Relaxed structures from a DFT study of diamond (Fd-3m) with In on 1.56% of the C sites (2.8×10²¹ cm⁻³); periodic array of neutral dopants, at the undoped r2SCAN lattice

They can include metastable forms, forms that only their symmetry keeps from distorting, and reference structures, such as a clean host or a free molecule. Many lattices were held, and may come from another functional.

A doped cell (63 C and 1 In atoms, net moment 1 μB), relaxed in r2SCAN on the undoped crystal's lattice:
64
Lattice="7.1195 0 0 0 7.1195 0 0 0 7.1195" pbc="T T T"
C 3.999 0.45 0.445
C 2.23 2.218 0.445
C 5.785 2.236 0.445
C 4.016 4.004 0.445
C 0.422 0.491 0.486
C 0.473 3.963 0.486
C 2.272 5.761 0.487
C 5.744 5.812 0.486
C 3.115 1.334 1.33
C 4.9 3.12 1.33
C 6.679 4.899 1.339
C 1.336 6.675 1.339
C 6.681 1.367 1.363
C 1.334 3.087 1.363
C 3.148 4.901 1.363
C 4.867 6.673 1.363
C 5.785 0.45 2.231
C 2.23 0.45 2.214
C 0.448 2.227 2.222
C 4.007 2.227 2.222
C 2.23 4.004 2.231
C 5.784 4.004 2.214
C 0.448 5.787 2.222
C 4.008 5.787 2.222
C 4.9 1.334 3.115
C 1.334 1.367 3.082
C 3.115 3.12 3.115
C 6.681 3.087 3.082
C 1.335 4.899 3.106
C 4.867 4.901 3.082
C 3.147 6.673 3.082
C 6.679 6.674 3.106
C 4.016 0.45 4
C 0.473 0.491 3.959
C 2.23 2.236 4
C 5.785 2.218 3.999
C 0.422 3.963 3.959
C 3.998 4.004 4
C 2.271 5.812 3.959
C 5.743 5.761 3.958
C 6.473 4.694 4.688
C 1.541 6.88 4.689
C 6.679 1.343 4.894
C 3.148 1.367 4.896
C 1.335 3.111 4.894
C 4.867 3.087 4.896
C 3.124 4.899 4.895
C 4.891 6.674 4.894
C 2.271 0.49 5.757
C 5.744 0.49 5.807
C 0.448 2.227 5.782
C 4.008 2.227 5.782
C 2.271 3.964 5.808
C 5.744 3.963 5.756
In 0.448 5.786 5.782
C 4.007 5.787 5.782
C 1.335 1.343 6.67
C 4.867 1.367 6.669
C 3.147 3.087 6.669
C 6.679 3.111 6.67
C 4.891 4.899 6.67
C 3.124 6.675 6.67
C 1.542 4.694 6.876
C 6.474 6.88 6.876
